Calculated properties

When hexagonal close-packed Os is calculated with LDA, the density of states N(E) averaged over approximately EF ± 0.2 eV is 0.576 states/eV per atom and the average band velocity magnitude at EF is 8.202 10⁵ m/s.

We ran PBEsol on Al2 Nb1 O8 Ta1 (Cm, no. 8) (uniaxial strain ε = -4.5% along [010]) and found that its calculated band gap is 3.79 eV.

Experiment gives LiNbO3 (R3c) a smallest direct gap of 4.12 eV (optical absorption). We ran HSE06@PBE on ilmenite-type LiNbO3 (R-3, no. 148) and found that its calculated direct band gap is 5.906 eV.

In experiments on KBr (Fm-3m), the electron mass is 0.7 m_e (polaron mass, low temperature, cyclotron resonance). We ran PBEsol+D3(BJ) on rock-salt KBr (Fm-3m, no. 225) and found that its me* is 0.37 m_e.